DFT results

At the PBEsol level, RuNiIr6Rh4 (#2) shows a V/N of 13.6 Å^3/atom.

According to r²SCAN, ordered Ta2V3Ge0.5Si0.5 (#164) (+1% biaxial strain parallel to (0001)) has a V/N of 14.9 Å^3/atom.

According to optPBE-vdW, VTe2 (#160) has a V/N of 27.0 Å^3/atom. In experiments on VTe2 (C2/m), the volume is 24.47 Å³/atom (diffraction).

At the PBEsol level, Mg2LaZnSb3 (P63/mmc) shows a V/N of 29.5 Å^3/atom.

At the PET-MAD-S 1.6 (machine-learned potential) level, ordered Ag2Sn0.5Si0.5S3 (#8) shows a V/N of 22.8 Å^3/atom.

At the r2SCAN+D3(BJ)-ATM level, C5H5ClIN (P21/m) shows a V/N of 14.1 Å^3/atom. Measurements on it find a volume of 14.63 Å³/atom (295 K, diffraction).

According to r²SCAN, CdGaCsCl6 (#149) has a V/N of 32.1 Å^3/atom.

According to PBEsol, FeNa2H4 (#69) (120° magnetic spiral) has a V/N of 9.1 Å^3/atom.